First-principles data

Formula & Space group & Case & Theory & Remark & Highest spin moment of any atom [μB] & experiment \\
\hline
MgSnF6 & R-3 & Bi substituting for Sn, 1 in 4 & DFT-HSE06 & doubtful: differences from other cells or methods may come from unequal k-meshes, smearings or other settings & 0.215 & - \\
monoclinic monocalcium aluminate & P2_1/m & Bi_Ca center, 1 out of 4 & DFT-HSE06 & doubtful & 0.193 & - \\
trigonal CuF6LiSr & P312 & - & v2-sregTM & - & 1.156 & - \\
hexagonal americium(III) chloride & P6_3/m & (0001) surface, t_film = 8.2 Å & DFT-PBEsol & - & 5.908 & - \\
CsMnInCl6 & P312 & - & optB88-vdW & - & 4.606 & - \\
monoclinic iron phosphate & C2 & - & DFT-r2SCAN & - & 4.088 & FePO4 (Pnma): ordered moment = 4.15 μB (for Fe, at 2 K, by neutron diffraction, on a powder) \\
Ca3CrN3 & Cmcm & (001) surface, 7.5 Å film & DFT-PBEsol & - & 0.592 & - \\
monoclinic NiC4N2H8O4 & C2/m & - & SCAN+rVV10 & - & 1.669 & - \\